{"formula": "hafnium tin carbide", "sg": "R3m", "xc": "PET-OMAD-S (machine-learned potential)", "atomic volume [A^3/atom]": 17.0}
{"formula": "Ag3Cu2", "sg": "C2/m", "xc": "vdW-DF-cx", "atomic volume [A^3/atom]": 14.9}
{"formula": "La6SSb3Se2", "sg": "C2/m", "case": "+3% [010] uniaxial strain", "xc": "optB88-vdW", "atomic volume [A^3/atom]": 32.4}
{"formula": "NbOsP", "sg": "F-43m", "xc": "revTPSS", "atomic volume [A^3/atom]": 16.8}
{"formula": "BaLaTe2", "sg": "P4/mmm", "xc": "MACE-MPA-0 (machine-learned potential)", "atomic volume [A^3/atom]": 38.3}
{"formula": "KTaO3", "sg": "Pm-3m", "case": "started as P4mm", "xc": "LDA", "atomic volume [A^3/atom]": 12.3, "observed": "volume = 12.69 Å³/atom (298 K, diffraction)"}
{"formula": "WRu3Ge4", "sg": "R3", "xc": "PBEsol", "atomic volume [A^3/atom]": 14.4}
{"formula": "AsAuSr", "sg": "P6_3/mmc", "xc": "PET-OMat-S (machine-learned potential)", "atomic volume [A^3/atom]": 25.5}